Calculations on wurtzite cadmium monosulfide with r2SCAN meta-GGA yield a lattice constant a of 4.167 Å, a lattice constant c of 6.774 Å, a density of 4.710 g/cm³, a mean distance to the nearest neighbour of 2.547 Å, a shortest distance from Cd to its first shell of neighbours of 2.547 Å and a longest distance from Cd to its first shell of neighbours of 2.553 Å. When it is measured, a = 4.135, c = 6.749 Å (hexagonal) and the density is 4.83 g/cm³ (hexagonal, 293 K).
Calculations on Cs2SrMnBr6 (space group Fm-3m) with r2SCAN+rVV10 yield a volume of 35 Å³ per atom.
Calculations on silicon(IV) oxide (space group Pna21) with DSH yield a theoretical smallest direct gap of 10.89 eV. Experiment gives SiO2 (P42/mnm) an optical gap of 8.75 eV (single crystal, 290 K, optical absorption threshold).
With DFT (PBEsol), we obtain for BaRuN (space group P42/mmc) an elastic constant C33 of 119.6 GPa, an elastic constant C44 of 29.48 GPa, a Poisson's ratio (Hill average) of 0.305, a longitudinal speed of sound in a polycrystal of 4.910 km/s, a transverse speed of sound in a polycrystal of 2.602 km/s and an elastic Debye temperature of 317.7 K.